Simulation summary

r²SCAN+rVV10 run on 1T-GeTe2 (space group P-3m1), neutral Ge vacancy, Ge-rich finished: formation energy = 1.3 eV
DFT (r2SCAN) run on monoclinic Lu11Y12PdO24(O2)12 (space group No. 8) finished: formation energy = -3.1 eV/atom
r²SCAN+rVV10 run on tetragonal ordered Mg0.2Hg0.8Se (space group No. 82) finished: bulk modulus = 52 GPa
r²SCAN+rVV10 run on germanium-I, (100) slab finished: surface energy = 1.2 J/m2 [lab value: Ge (Fd-3m): surface energy = 1.06 J/m² ({111} implied)]
DFT (r2SCAN) run on thortveitite (Sc2Si2O7) (space group C2/m) finished: volume = 12 Å³/atom [lab value: volume = 11.47 Å³/atom (diffraction)]
DFT (r2SCAN) run on tetragonal Fe11Co5 (space group No. 123) (remark: 41% if the elements aren't told apart) finished: share of the equilibrium shape on its main form of face = 27 %
DFT (r2SCAN) run on Pd7Au (space group Fm-3m), (111) surface finished: surface energy = 1.5 J/m2
BEEF-vdW, on RPBE's structures run on orthorhombic ScPtGa (space group No. 62), (210) slab finished: adsorption energy of H by BEEF-vdW = -0.33 eV, adsorption energy of CH3 by BEEF-vdW = 0.55 eV, adsorption energy of H less that of CH3 by BEEF-vdW = -0.88 eV
r²SCANh run on tetragonal Al32Ge15SiS16 (space group No. 81) finished: formation energy = -0.5 eV/atom
the study of doping limits (r²SCAN, against HSE06's band edges) run on rhombohedral Zn2Ga2O5 (space group No. 160) finished: n-type doping limit below the conduction-band bottom = -0.03 eV, p-type doping limit above the valence-band top = 1.98 eV
DFT (r2SCAN) run on hexagonal SrNi3Ge2 (space group No. 194), (10-13) slab, NM calculation finished: surface energy = 1.3 J/m2
r²SCAN+rVV10 run on orthorhombic ThGeTe4 (space group No. 36) finished: formation energy = -0.8 eV/atom